compound  symmetry  system  method  result  experimental value
Ga19P7Se13  Cm  -  r2SCAN  ε_∞ (r2SCAN) 7.97  -
Zn3CrN4  Pmn21  (120) surface, no spin  r2SCAN  surface energy σ 1.13 J m⁻²  -
Bi4Si3O12  I-43d  -  r2SCAN  V/N 14.4 Å³ per atom  volume = 14.32 Å³/atom (diffraction)
TiSnO4  Cmmm  -  r2SCAN  V/N 11.3 Å³ per atom  -